| Formula | Space group | Case | experiment | Functional | Remark | Result |
|---|---|---|---|---|---|---|
| rhombohedral V2S3 (vanadium(III) sulfide) | R-3c | at 4 GPa | - | PET-MAD-S 1.6 (machine-learned potential) | - | volume 15 Å³ per atom |
| monoclinic ScClIBr | C2 | - | - | r2SCAN+D3(BJ) | - | hole mass (harmonic mean over directions) 1.079 m_e; highest zone-centre vibration of the computed cell 316.5 cm⁻¹; energy of mixing from ScClI2 and ScClBr2 in the C2/m structure 4.098 meV/atom |
| orthorhombic Na3InP2 | Ibam | (001) plane strained biaxially by -3%, remaining dimensions unchanged | unstrained Na3InP2 (P21/c): band gap 1.37 eV (powder, UV-Vis reflectance) | r2SCAN | - | calculated band gap 1.5 eV |
| cubic PtSi2 | Fm-3m | - | - | PET-OMat-S (machine-learned potential) | without LO-TO splitting | highest zone-center phonon frequency 267 cm⁻¹ |
| orthorhombic Y2ScInN4 | Pmm2 | - | - | AK13 | - | mean electronic relative permittivity 8.275; long-wavelength refractive index (mean over directions) 2.877 |
| rhombohedral SrCaBr2 | R-3m | ε_[1-100] = -3%, uniaxial | - | BLYP | - | volume 41 Å³ per atom |
| tetragonal Zr6Zn2AlIn3 | I4mm | - | - | LDA | - | density of states within about 0.4 eV of the Fermi level 0.729 states/eV per atom |
| ceria (CeO2) | Fm-3m | - | smallest direct gap 3.27 eV (cubic fluorite, powder, UV-vis absorption) | PBEsol | - | calculated smallest direct gap 2.052 eV |
| trigonal VMn3In2C2 | P3m1 | - | - | PBEsol | - | density of states within about 0.2 eV of the Fermi level 0.697 states/eV per atom; spin polarisation near the Fermi level -11.81 %; shear modulus (Hill average) 91.67 GPa; Young's modulus (Hill average) 229.8 GPa; elastic constant C11 278.3 GPa; elastic constant C12 89.37 GPa |
| orthorhombic Ta2O5 (tantalum pentoxide) | Cmmm | shear strain of +1.8% between the [100] and [010] directions | - | r2SCAN | - | lowest optical phonon at the zone centre (negative if imaginary) -31.84 cm⁻¹ |
| AlSc2In2N5 | Imm2 | - | - | PET-OMat-S (machine-learned potential) | - | lowest optical phonon at the zone centre (negative if imaginary) -180.9 cm⁻¹ |
| orthorhombic LiAgS | Cmme | - | - | HSE06 | - | formation energy -0.8 eV per atom |
| rock-salt SrO | Fm-3m | -0.8% biaxial strain in the (001) plane | - | PBEsol | - | energy relative to the unstrained cell 1.611 meV/atom; mean in-plane stress, positive in tension -1.763 GPa |
| monoclinic Hg2ZnSSe2 | Cm | - | - | TPSSh | - | calculated band gap 0.4 eV |
| tetragonal HfAg5 | P4/mmm | +2% equibiaxial strain in (001) | - | HSEsol | - | calculated band gap 0.0 eV |
| trigonal SnZr3STe7 | P3m1 | - | - | HSE06 | - | density of states within about 0.4 eV of the Fermi level 0.168 states/eV per atom |
| rhombohedral Pd3S2 | R32 | - | - | PBEsol | - | resistivity times mean free path, ρλ (along c) 22.16 10⁻¹⁶ Ω m² |
| tetragonal RuAl (ruthenium aluminide) | P4/mmm | - | - | LDA | - | density of states within about 0.4 eV of the Fermi level 0.736 states/eV per atom; highest zone-centre vibration of the computed cell 368.4 cm⁻¹ |
| rhombohedral KScSe2 | R-3m | - | - | r2SCAN | without LO-TO splitting | highest zone-center phonon frequency 279 cm⁻¹ |
| orthorhombic BaMgCdGe2 | F222 | - | - | BEEF-vdW | - | volume 26 Å³ per atom |
| tetragonal Sc2RuNi | P4/mmm | at 20 GPa | - | HSE06 | - | volume 14 Å³ per atom |
| orthorhombic SrHfO3 (strontium hafnate) | Cmcm | - | SrHfO3 (cubic perovskite, Pm-3m): band gap 6.1 eV | HSE06 | - | calculated band gap 4.7 eV |
| delafossite AgAlO2 | R-3m | - | - | DD-r2SCANH | - | calculated smallest direct gap 4.581 eV |
| Al3GaS3Se3 | R3 | - | - | HSE06 | - | formation energy -0.9 eV per atom |
| monoclinic BeNa2I3Br | Cm | - | - | HSE06 | - | calculated band gap 4.8 eV |
| CaPtGe | Imm2 | - | CaPtGe (Pnma): volume 19.59 Å³/atom (diffraction) | r2SCAN | - | volume 20 Å³ per atom |
| tetragonal NaCd2InSe4 | I-42m | - | - | PET-MAD-S 1.6 (machine-learned potential) | - | bulk modulus 39 GPa |
| Y3LuB4 | Cm | - | - | r2SCAN | - | shortest distance from Y to its first shell of neighbours 2.612 Å; longest distance from Y to its first shell of neighbours 2.723 Å |
| cubic MgIrCuGa | F-43m | - | - | rVV10+SOC | - | bulk modulus 128 GPa |
| In2Al2GaP4As | Imm2 | - | - | r2SCAN | - | volume 23 Å³ per atom |
| orthorhombic CoB (cobalt monoboride) | Cmcm | - | CoB (orthorhombic, Pnma): density 7.25 g/cm³ | r2SCAN | - | density 7.595 g/cm³; mean distance to the nearest neighbour 1.943 Å; lattice constant a 2.840 Å; lattice constant b 7.123 Å; lattice constant c 3.015 Å; mean distance from the Co site to its 7 nearest neighbours 2.098 Å |
| cubic Ba2HfPtO6 | Fm-3m | - | - | r2SCAN | doubtful | mean electron effective mass 0.46 electron masses |